Simulation summary

A neutral copper-on-aluminum antisite defect (CuAl) in cubic CuAlGe (F-43m) (24-atom simulation cell, with respect to the elemental phases) was studied in rSCAN (remark: doubtful: it includes the strain energy of another functional's geometry), where its defect formation energy equals 0.47 eV.

tetragonal BiSbOS2 (P4/nmm) was studied in r2SCAN+D4, where its formation energy from the elements equals -0.77 eV/atom.

A neutral cadmium vacancy defect (VCd) in tetragonal Cd2OTe (I-42d) (32-atom host supercell) was studied in DFT (r2SCAN), where its largest host-atom relaxation distance equals 0.705 angstrom.

trigonal PdF3 (palladium(II) hexafluoropalladate(IV)) (P321) was studied in DFT-PBEsol, where its formation energy from the elements equals -1.22 eV/atom. When PdF3 (R-3) is measured, the formation enthalpy is -1.25 eV/atom.

Within DFT-PBEsol, orthorhombic Ni4InAuZn2 (Cmmm) is found to have a D(E) averaged from about 0.4 eV below to about 0.4 eV above E_F of 0.502 states/eV per atom.

monoclinic Ni4Au3In2 (C2/m) was studied in MACE-MPA-0 (machine-learned potential), where its Voigt–Reuss–Hill shear modulus equals 22.82 GPa, its Young's modulus (Voigt–Reuss–Hill average) equals 64.83 GPa, its frequency of the highest optical mode at Γ in the computed cell equals 176.5 cm-1, its Poisson's ratio from the Hill-averaged bulk and shear moduli equals 0.420, its longitudinal sound speed in the polycrystalline material equals 3.607 km/s and its transverse acoustic velocity v_T in polycrystalline form equals 1.337 km/s.

Within GAM, Cu5AgZnO8 (Immm) is found to have a D(E) averaged from about 0.4 eV below to about 0.4 eV above E_F of 0.526 states/eV per atom.

Within PET-OMat-S (machine-learned potential), tetragonal YScRuAg (P4mm) (remark: without LO-TO splitting) is found to have an ω_max(Γ) of 254 cm-1.

the monoclinic CrIrNi(010) surface (P21/m) (4.2 Å thick film) was studied in DFT (r2SCAN), where its surface energy per unit area equals 2.51 J/m2.

the rhombohedral YPt2Al(11-20) surface (R-3m) (6.5 Å thick film) was studied in HSEsol, where its work function equals 4.15 eV.

Within BLYP, the monoclinic La4CSe3(010) surface (P2/c) (8.4 Å thick film) is found to have a work function of 2.30 eV.

Within SCAN+rVV10, the (100) surface of MgNiP (P4/nmm) (7.5 Å film) is found to have a work function of 4.35 eV.

Within PBEsol+DMFT, rhenium incorporated on the manganese sublattice (ReMn) (8-fold site) in tetragonal Mn3Al4 (I4/mmm) (substitution level 1/15) is found to have a largest screened d-shell local moment in the paramagnetic phase of 2.254 μ_B and an instantaneous d-shell moment (maximum over sites) of 2.898 μ_B.

Hydrogen incorporated on the oxygen sublattice (H_O) (4-fold site) in α-trizinc divanadate (substitution level 1/16) was studied in PBEsol+DMFT, where its largest screened d-shell local moment in the paramagnetic phase equals 0.971 μ_B and its instantaneous d-shell moment (maximum over sites) equals 1.671 μ_B.

the tetragonal BaAg2Zn2(100) surface (I4/mmm) (4.7 Å thick film) was studied in hybrid DFT (HSE06), where its work function equals 3.08 eV.

The (10-10) surface of IrGa2 (P-62m) (18.4 Å film) was studied in DFT-PBEsol, where its work function equals 4.81 eV.

tetragonal YAgSe2 (P-421m) was studied in DFT-PBEsol, where its elastic stiffness c13 equals 43.90 GPa, its elastic stiffness c33 equals 76.49 GPa, its elastic stiffness c44 equals 30.20 GPa and its Poisson's ratio from the Hill-averaged bulk and shear moduli equals 0.288.

The (100) surface of FeRh2Ge (I4/mmm) (7.9 Å film) was studied in DFT (LDA), where its D(E) averaged from about 0.2 eV below to about 0.2 eV above E_F equals 1.078 states/eV per atom, its spin polarisation in the vicinity of the Fermi level equals -42.94 % and its max. atomic spin moment m_s equals 3.050 μ_B.

An isolated sheet of triclinic AgBSe2 (P-1) (2L) was studied in HSE06+D3, where its CBM depth below vacuum equals 3.79 eV.

Within hybrid DFT (HSE06), a neutral S vacancy in PtS2 (Fd-3m) (24-atom cell) is found to have a calculated widest gap in the density of states around E_F of 0.952 eV and a calculated highest occupied to lowest unoccupied eigenvalue gap of 0.952 eV. Measurements on undoped PtS2 (P-3m1) find a band gap of 0.95 eV.

CaYAuGe (F-43m) was studied in PET-OMAD-S (machine-learned potential), where its incompressibility equals 68 GPa.

Within DFT (r2SCAN), lithium incorporated on the palladium sublattice (LiPd) in orthorhombic Pd2B (Pnnm) (substitution level 1/16) is found to have a substitutional energy of 0.44 eV.

W3MoS7Se (Pm) was studied in HSE06@PBE, where its calculated direct gap E_g,dir equals 2.082 eV.

orthorhombic WMo (Amm2) was studied in AM05, where its D(E) averaged from about 0.2 eV below to about 0.2 eV above E_F equals 0.543 states/eV per atom.

Within hybrid DFT (HSE06), rhombohedral LiOsF6 (R-3) is found to have a max. atomic spin moment m_s of 1.725 μ_B.

the monoclinic Hf2TiN2(001) surface (C2/m) (16.9 Å thick film) was studied in hybrid DFT (HSE06), where its D(E) averaged from about 0.2 eV below to about 0.2 eV above E_F equals 0.321 states/eV per atom.

Within DFT (r2SCAN), the (100) surface of RhPt2B (Pmmn) (6.9 Å film) is found to have an avg. NN distance r_NN of 2.043 angstrom, a z_max − z_min of the slab's atomic positions of 5.366 angstrom and a smallest interatomic separation of 1.927 angstrom.

Within DFT-PBEsol, a neutral platinum-on-selenium antisite defect (PtSe) (site 3 of 4) in a sheet of Hf2PtSe4Te2 (27-atom host supercell) (remark: doubtful) is found to have an ionization energy of 4.88 eV.

Within MACE-MPA-0 (machine-learned potential), the (100) surface of MnCu4S5 (I-4) (16.2 Å film) is found to have a surface energy per unit area of 0.39 J/m2.

A neutral gallium-on-tantalum antisite defect (GaTa) in tetragonal TaPd9Ga2 (P4/mmm) (48-atom host supercell) was studied in DFT (r2SCAN), where its mean radial shift ⟨Δr⟩ of the defect's first neighbours (negative if inward) equals -0.006 angstrom and its largest host-atom relaxation distance equals 0.239 angstrom.

A neutral lead vacancy defect (VPb) (site 1 of 3) in orthorhombic Pb3SnSSe3 (Pmm2) (32-atom simulation cell, with respect to the elemental phases) was studied in hybrid DFT (HSE06) (remark: doubtful), where its defect formation energy equals 1.85 eV.

tetragonal MnFe3 (P4/mmm) was studied in DFT-PBEsol, where its lattice parameter a equals 2.766 angstrom, its cell length c equals 5.622 angstrom, its mass density equals 8.586 g/cm3, its avg. NN distance r_NN equals 2.406 angstrom and its smallest interatomic separation equals 2.403 angstrom.